trirutile Cr2WO6 (P42/mnm): calculated and measured properties

Lattice constant a. In the lab it is 4.579 Å (295 K, synchrotron powder XRD). Calculations give 4.657 Å with PBE+U.

Volume. Experiment gives 10.35 Å³/atom (diffraction). Calculations give 10.97 Å³/atom with PBE+U.

Lattice constant c. Measurements give 8.87 Å (trirutile, powder). Calculations give 9.103 Å with PBE+U.